## LuCo5 [P6/mmm]
DFT (r2SCAN) results
theoretical density: 9.71 g/cm3
E_hull (compound itself excluded from the hull): 28 meV per atom
cohesive energy of the solid: 4.73 eV/atom
D(EF): 1.29 per eV per atom

## intermetallic SrCoIn4Sn [P4/mmm], no spin
DFT (r2SCAN) results
formation energy from the elements: -0.20 eV/atom

## tantalum iridium boride (Ta3IrB6) [Pmmn]
DFT (PBE) results
formation energy from the elements: -0.60 eV/atom

## WIBr2 [Cc]
r2SCAN+U results
atomic volume: 32.5 A^3/atom

## sodium chromium oxide (NaCr3O8) [C2/m]
r2SCAN+U results
theoretical density: 3.24 g/cm3
E_hull (compound itself excluded from the hull): -24 meV per atom

## lead vanadium fluoride (PbVF7) [Pm]
r2SCAN+U results
static relative permittivity: 19.5

## ZrReB [Pmma]
DFT (r2SCAN) results
formation energy from the elements: -0.51 eV/atom

## lithium chromium selenide (LiCr5Se8) [C2/m]
DFT (r2SCAN) results
theoretical density: 5.31 g/cm3
E_hull (compound itself excluded from the hull): 65 meV per atom
cohesive energy of the solid: 3.65 eV/atom
D(EF): 0.27 per eV per atom

## praseodymium cobalt boride (PrCo4B3) [P4/nbm]
DFT (PBE) results
incompressibility: 158 GPa

## aluminium cyclohexaphosphate (AlP3O9)
r2SCAN+rVV10 results
atomic volume: 13.9 A^3/atom
observed: volume 13.98 Å³/atom (296 K, diffraction)

## MnVO3 [Cc]
DFT (r2SCAN) results
formation energy from the elements: -2.36 eV/atom

## BaCN2 [I4/mcm]
DFT (r2SCAN) results
atomic volume: 16.3 A^3/atom

## CsPd2Br5 [C2/c]
hybrid DFT (HSE06) results
calculated minimum direct band gap: 1.78 eV

## AgInS2 [R-3m]
r2SCANh results
calculated minimum direct band gap: 1.01 eV
theoretical density: 5.98 g/cm3
E_hull (compound itself excluded from the hull): 52 meV per atom
observed: AgInS2 (chalcopyrite, I-42d): density 5 g/cm³ (X-ray); AgInS2 (I-42d): band gap 1.87 eV (300 K)

## zirconium iron silicide (ZrFeSi) [Pnma], transition: Curie
PBE force theorem, Monte Carlo results
force-theorem Curie point: 534 K

## AgFeCr4S8 [F-43m]
DFT (r2SCAN) results
theoretical density: 4.09 g/cm3
E_hull (compound itself excluded from the hull): -24 meV per atom
cohesive energy of the solid: 4.12 eV/atom

## SrAuN [C2/m]
DFT (r2SCAN) results
largest atomic magnetic moment: 0.28 Bohr magnetons
saturation magnetic polarisation Js: 0.00 T
absolute value of the spin polarization at EF: 0.0 %
E(lowest non-FM order) − E(FM): -46 meV per magnetic atom

## HgTiO3 [R3c]
DFT (r2SCAN) results
formation energy from the elements: -2.09 eV/atom

## KInS2 [I4/mcm]
HSEsol results
calculated energy band gap: 3.24 eV

## Ba2OBr2 [Ibam]
hybrid DFT (HSE06) results
calculated minimum direct band gap: 4.68 eV

## Na2GeO2Te [P21]
DFT (r2SCAN) results
theoretical density: 3.55 g/cm3
E_hull (compound itself excluded from the hull): 56 meV per atom
cohesive energy of the solid: 3.80 eV/atom

## Ag2SrSiTe4 [I222]
DFT (r2SCAN) results
net spin moment: 0.00 μB/atom

## lithium zinc iron sulfide (Li4Zn2Fe3S7) [C2]
DFT (r2SCAN) results
theoretical density: 3.15 g/cm3
cohesive energy of the solid: 3.66 eV/atom

## Ac2NiCoO6 [R-3]
r2SCAN+U results
theoretical density: 9.26 g/cm3
E_hull (compound itself excluded from the hull): -11 meV per atom